M'-lutetium tantalate | DFT (r2SCAN) | volume 11.9 A^3/atom; vs measured: volume 11.92 Å³/atom (diffraction)
rhombohedral ordered LiTa₀.₂₅Nb₀.₇₅O₃ (R3) | r²SCAN+rVV10 | net spin moment 0.00 μB per atom
monoclinic Ti₇GeO₁₆ (Pc) | DFT (r2SCAN) | volume 10.1 A^3/atom
(110)-oriented monoclinic Cu₂ZnSiTeS₃ surface (Cm) | r²SCAN+rVV10 (remark: from the mean of two faces 1.0 eV apart) | EA (semi-local DFT) 3.61 eV | semilocal ionisation potential IP = E_vac − E_V 4.91 eV
(110)-oriented chalcopyrite BeSnAs₂ surface | r²SCAN+rVV10 | ionization potential (IP) 5.15 eV
monoclinic InNb₃O₉ (Cc) | DFT (r2SCAN) | formation enthalpy -2.68 eV/atom
(011)-oriented orthorhombic LaNi₃B surface (Imma), without spin polarization | r²SCAN+rVV10 | E_vac − E_F 3.14 eV
SiAs (P63/mmc) | DFT (r2SCAN) | elastic shear modulus 21 GPa | modulus of elasticity in tension 50 GPa
SrMg2V2O8 (I41cd) | DFT (r2SCAN) | elastic shear modulus 51 GPa | modulus of elasticity in tension 130 GPa
orthorhombic MgPt₂Ge (Cmcm) | DFT (r2SCAN) | density 12.56 g cm⁻³ | atomisation energy per atom 4.90 eV/atom | electronic density of states at the Fermi level N(E_F) 0.23 per eV per atom
rhombohedral Ca₂RhCu₃ (R3̄m) | DFT (r2SCAN) | net spin moment 0.00 μB per atom
tetragonal CdIn₂SnAs₄ (I4̄2m) | HSE06 with spin-orbit coupling | HSE06 overall share of valence-band-edge spins along a single axis 52 % | CB-edge spin splitting Δ_c from HSE06 0.000 meV | HSE06 linear spin-splitting constant α_CBM 0.00 eV Å | Rashba-like share of the spin pattern at the bottom of the conduction band (HSE06 hybrid functional) 0.00 % | valley splitting at the valence band maximum (HSE06) 0.000 meV | offset of the smallest direct gap above the band gap from the HSE06 hybrid functional with spin-orbit interaction 0.00 eV